Computed values

Crystal; Space group; System; Functional; Result; measured
Cd2 Mg1 S1 Se2; Imm2; biaxial ε∥ = -1.2%, (001) plane; PBE; "unit-cell parameter a 4.209 Å; length of lattice vector b 12.64 Å; length of lattice vector c 6.103 Å; crystallographic density Dx 4.490 g/cm^3; mean distance to the closest neighbouring atom 2.546 Å; distance from selenium to the closest atom in its first coordination shell 2.589 Å"; -
Al2 C1 S1; R3m; -; PBE; "unit-cell parameter a 3.455 Å; length of lattice vector c 18.23 Å; crystallographic density Dx 2.591 g/cm^3; mean distance to the closest neighbouring atom 2.044 Å; distance from carbon to the closest atom in its first coordination shell 1.915 Å; maximum distance from C to its first-shell neighbors 2.027 Å"; -
Al10 Co3 Pt1 Rh1; Pm; biaxial ε∥ = +0.75%, (001) plane; PBEsol; "unit-cell parameter a 5.019 Å; length of lattice vector b 4.186 Å; length of lattice vector c 11.46 Å; crystallographic density Dx 5.248 g/cm^3; mean distance to the closest neighbouring atom 2.443 Å; distance from cobalt to the closest atom in its first coordination shell 2.375 Å"; -
Cd2SeTe; P3m1; -1.5% biaxial strain in the (11-20) plane; LDA; "unit-cell parameter a 4.368 Å; length of lattice vector c 7.098 Å; crystallographic density Dx 6.013 g/cm^3; mean distance to the closest neighbouring atom 2.640 Å; distance from tellurium to the closest atom in its first coordination shell 2.733 Å; maximum distance from Te to its first-shell neighbors 2.768 Å"; -
Nb1 S3 Se1 W1; P3m1; biaxial ε∥ = -1.6%, (0001) plane; PBE+D3(BJ); "unit-cell parameter a 3.203 Å; length of lattice vector c 12.16 Å; crystallographic density Dx 6.945 g/cm^3; mean distance to the closest neighbouring atom 2.446 Å; distance from sulfur to the closest atom in its first coordination shell 2.406 Å; maximum distance from S to its first-shell neighbors 2.446 Å"; -
ordered GeS0.5Se0.5; Pmn2_1; -; rev-vdW-DF2; "unit-cell parameter a 3.787 Å; length of lattice vector b 10.81 Å; length of lattice vector c 4.354 Å; crystallographic density Dx 4.772 g/cm^3; mean distance to the closest neighbouring atom 2.514 Å; distance from selenium to the closest atom in its first coordination shell 2.584 Å"; -
ordered In0.75Ga0.125Al0.125N; P3m1; biaxial ε∥ = +3%, (0001) plane; LDA; "unit-cell parameter a 7.013 Å; length of lattice vector c 5.406 Å; crystallographic density Dx 6.473 g/cm^3; mean distance to the closest neighbouring atom 2.012 Å; distance from aluminum to the closest atom in its first coordination shell 1.880 Å; maximum distance from Al to its first-shell neighbors 1.944 Å"; -
Ni1 Pt3 Si4; Pm; -; PBE; "unit-cell parameter a 5.500 Å; length of lattice vector b 3.569 Å; length of lattice vector c 5.948 Å; crystallographic density Dx 10.76 g/cm^3; mean distance to the closest neighbouring atom 2.390 Å; β (conventional cell) 90.21 deg"; -
As1 Ga1 In1 N1; Pm; -; PBEsol; "unit-cell parameter a 6.078 Å; length of lattice vector b 3.660 Å; length of lattice vector c 6.671 Å; crystallographic density Dx 6.120 g/cm^3; mean distance to the closest neighbouring atom 2.144 Å; β (conventional cell) 90.80 deg"; -
γ-titanium monohydride; P4_2/mmc; biaxial ε∥ = -1.2%, (001) plane; r2SCAN; "unit-cell parameter a 2.914 Å; length of lattice vector c 4.613 Å; crystallographic density Dx 4.143 g/cm^3; mean distance to the closest neighbouring atom 1.858 Å; distance from titanium to the closest atom in its first coordination shell 1.858 Å; maximum distance from Ti to its first-shell neighbors 1.858 Å"; -
ScCoAl; Amm2; -; PBE; "unit-cell parameter a 8.133 Å; length of lattice vector b 5.188 Å; length of lattice vector c 8.817 Å"; -
ordered Ga0.5Al0.5As0.25Sb0.75; R3m; -; PBEsol; "unit-cell parameter a 4.271 Å; length of lattice vector c 41.78 Å; crystallographic density Dx 4.784 g/cm^3; mean distance to the closest neighbouring atom 2.583 Å; distance from arsenic to the closest atom in its first coordination shell 2.462 Å; maximum distance from As to its first-shell neighbors 2.566 Å"; -
Ta2Nb3C2N3; Amm2; +1.2% biaxial strain in the (001) plane; r2SCAN; "unit-cell parameter a 2.901 Å; length of lattice vector b 3.032 Å; length of lattice vector c 25.66 Å; crystallographic density Dx 10.40 g/cm^3; mean distance to the closest neighbouring atom 2.246 Å; distance from nitrogen to the closest atom in its first coordination shell 2.221 Å"; -
ordered In0.75Ga0.25P0.5As0.5; R3m; -; PBE; "unit-cell parameter a 4.219 Å; length of lattice vector c 82.80 Å; crystallographic density Dx 4.887 g/cm^3; mean distance to the closest neighbouring atom 2.548 Å"; -
As1 Bi1 K2 S6 Sn1; P3; -; r2SCAN; "unit-cell parameter a 6.829 Å; length of lattice vector c 7.386 Å; crystallographic density Dx 3.747 g/cm^3; mean distance to the closest neighbouring atom 2.566 Å"; -
Dy1 Ni4 P12; Im-3; -; PBE; unit-cell parameter a 7.902 Å; -
ordered InSe0.5S0.5; R3m; uniaxial [0001] strain of -1.5%; PBE+D3(BJ); "unit-cell parameter a 3.970 Å; length of lattice vector c 24.16 Å; crystallographic density Dx 5.145 g/cm^3; mean distance to the closest neighbouring atom 2.598 Å; distance from sulfur to the closest atom in its first coordination shell 2.555 Å; maximum distance from S to its first-shell neighbors 2.555 Å"; -
ordered In0.25Ga0.25Al0.5N; P-6m2; -; r2SCAN; "unit-cell parameter a 3.453 Å; length of lattice vector c 8.965 Å; crystallographic density Dx 5.282 g/cm^3; mean distance to the closest neighbouring atom 1.994 Å; distance from indium to the closest atom in its first coordination shell 1.994 Å; maximum distance from In to its first-shell neighbors 1.994 Å"; -
scandium tantalate (ScTaO4); P2_1; biaxial ε∥ = +3%, (100) plane; PBEsol; "unit-cell parameter a 4.894 Å; length of lattice vector b 5.211 Å; length of lattice vector c 5.358 Å; crystallographic density Dx 7.148 g/cm^3; mean distance to the closest neighbouring atom 2.024 Å; distance from tantalum to the closest atom in its first coordination shell 1.958 Å"; -
Li4Cl3Br; C2/m; -1.2% biaxial strain in the (010) plane; PBEsol; "unit-cell parameter a 11.93 Å; length of lattice vector b 3.671 Å; length of lattice vector c 6.245 Å; crystallographic density Dx 2.639 g/cm^3; mean distance to the closest neighbouring atom 2.506 Å; distance from lithium to the closest atom in its first coordination shell 2.471 Å"; -
hexagonal-diamond germanium; P6_3/mmc; biaxial ε∥ = +1.2%, (0001) plane; PBEsol; "unit-cell parameter a 4.054 Å; length of lattice vector c 6.580 Å; crystallographic density Dx 5.152 g/cm^3; mean distance to the closest neighbouring atom 2.477 Å; distance from germanium to the closest atom in its first coordination shell 2.477 Å; maximum distance from Ge to its first-shell neighbors 2.478 Å"; "Ge (P63/mmc): a = 3.986, c = 6.577 Å (nanostructure, synchrotron X-ray diffraction); unstrained Ge (α, Fd-3m): density 5.32 g/cm³"
orthorhombic cesium lead bromide; Pnma; biaxial ε∥ = -2.4%, (001) plane; PBEsol; "unit-cell parameter a 9.445 Å; length of lattice vector b 4.433 Å; length of lattice vector c 17.02 Å; crystallographic density Dx 5.405 g/cm^3; mean distance to the closest neighbouring atom 3.063 Å; distance from bromine to the closest atom in its first coordination shell 2.858 Å"; "CsPbBr3 (orthorhombic perovskite, Pnma): a = 8.206, b = 8.258, c = 11.757 Å (300 K, Pbnm setting, powder XRD, on the paper's own axes); unstrained CsPbBr3 (orthorhombic, Pnma): density 4.86 g/cm³"
Mo2 Si6 W1; C222; -; PBEsol; "unit-cell parameter a 4.583 Å; length of lattice vector b 7.931 Å; length of lattice vector c 6.585 Å; crystallographic density Dx 7.551 g/cm^3; mean distance to the closest neighbouring atom 2.555 Å; distance from molybdenum to the closest atom in its first coordination shell 2.563 Å"; -
beta-Y2Si2O7; C2/m; -; r2SCAN; "unit-cell parameter a 6.883 Å; length of lattice vector b 8.993 Å; length of lattice vector c 4.736 Å; crystallographic density Dx 4.004 g/cm^3; mean distance to the closest neighbouring atom 1.741 Å; β (conventional cell) 101.8 deg"; a = 6.873, b = 8.97, c = 4.718 Å (298 K, on the paper's own axes), density 4.05 g/cm³ (keiviite, monoclinic, thortveitite group)